Simulation summary

| Crystal | Symmetry | System | Functional | Remark | Volume [Å³ per atom] | expt. |
|---|---|---|---|---|---|---|
| triclinic ordered Mo₀.₅W₀.₅Cr₅ | P-1 | - | HSE06 | - | 12.0 | - |
| rhombohedral Mg₄PdCu₂ | R-3m | - | PBEsol | - | 17.0 | - |
| tetragonal Pd₆SbTe₂ | I4mm | - | r²SCAN+rVV10+SOC | - | 18.9 | - |
| trigonal Ta₄IrRhAl₆ | P-3m1 | - | r²SCAN | - | 15.2 | - |
| La2NiCuGe2 | P-6m2 | +2% biaxial strain in the (0001) plane | MACE-MPA-0 (machine-learned potential) | - | 22.4 | - |
| orthorhombic HfCoGe | Pnma | ε_biax = +1.5% in the (010) plane | PET-OMat-S (machine-learned potential) | - | 15.4 | - |
| orthorhombic Ge₂H₆O₂Te | Cmcm | - | rVV10 | - | 14.0 | - |
| monoclinic Ta₂Se₃ | P2₁/m | ε_biax = -1.5% in the (100) plane | PBEsol | - | 19.0 | - |
| triclinic C₄H₄GaI₃N₂ | P-1 | at 4 GPa | rVV10 | - | 15.9 | C4H4GaI3N2 (P-1) at ambient pressure: volume = 19.56 Å³/atom (123 K, diffraction) |
| chalcopyrite AuInSe₂ | - | - | HSE06 | - | 27.7 | - |
| hexagonal LiGaO₂ | P6₃/mmc | - | PBEsol | - | 10.8 | LiGaO2 (Pna21): volume = 10.75 Å³/atom (diffraction) |
| cubic CO₂ | Fm-3m | - | rev-vdW-DF2 | - | 7.5 | CO2 (Pa-3): volume = 14.82 Å³/atom (150 K, diffraction) |
| tetragonal LaLi₂Au₃ | P4/mmm | - | r²SCAN | doubtful: the cell isn't fully relaxed | 19.1 | - |
| tetragonal Cr₂FeGaN | P4/mmm | ε_biax = +1.2% in the (001) plane | PBEsol | - | 10.8 | - |
| monoclinic Mo₂WRu₄Co | C2/m | at 10 GPa | r²SCAN | - | 13.6 | - |
| InSbSeTe2 | R3m | - | r²SCAN+D3(BJ) | - | 30.1 | - |
| C18H16N2O4 | P-1 | at 3 GPa | r²SCAN+D3(BJ) | - | 8.0 | C18H16N2O4 (P-1) at ambient pressure: volume = 9.92 Å³/atom (293 K, diffraction) |
| monoclinic BaAs₂O₆ | C2/c | +1.5% [001] uniaxial strain | SevenNet-0+D3(BJ) (machine-learned potential) | - | 14.4 | - |
| tetragonal Sc₃Ru₂Ga | P4/mmm | ε_biax = -1% in the (001) plane | HSE06 | - | 16.9 | - |
| tetragonal PdCuSn₄ | P4/mmm | - | HSE06 | - | 22.5 | - |
| tetragonal ordered Cs₀.₅Na₀.₅Br | P4/nmm | - | HSE06 | - | 39.5 | - |
| cubic perovskite AlBiO₃ | Pm-3m | - | N12 | - | 10.4 | - |
| rhombohedral Rb₂K₂ZnP₂ | R-3m | +2.4% [1-100] uniaxial strain | PET-OMat-S (machine-learned potential) | - | 37.6 | - |
| SbBPAs | R3m | - | PET-OMAD-S (machine-learned potential) | - | 18.2 | - |
| calcite-type InBO3 | R-3c | -1% uniaxial strain along [1-100] | LDA | - | 10.3 | unstrained InBO3 (R-3c): volume = 10.36 Å³/atom (296 K, diffraction) |
| monoclinic NbVS₄ | C2/m | - | HSE06+D3(BJ) | - | 17.3 | - |
| tetragonal Pd₆NiSn | P4/mmm | - | optPBE-vdW | - | 15.6 | - |
| HfTi3Al8 | Cm | - | r²SCAN | - | 16.2 | - |
| triclinic C₁₂H₁₂N₂Te₂ | P-1 | - | r²SCAN+D3(BJ)-ATM+SOC | - | 11.4 | volume = 11.63 Å³/atom (93 K, diffraction) |
| monoclinic Al₂In₄SbPAs₄ | Cm | - | r²SCAN | - | 27.0 | - |
| tetragonal LiNi₂Al | P4/mmm | - | HSE06 | - | 11.3 | - |
| rhombohedral InLiS | R-3m | - | PET-OMat-S (machine-learned potential) | - | 25.2 | - |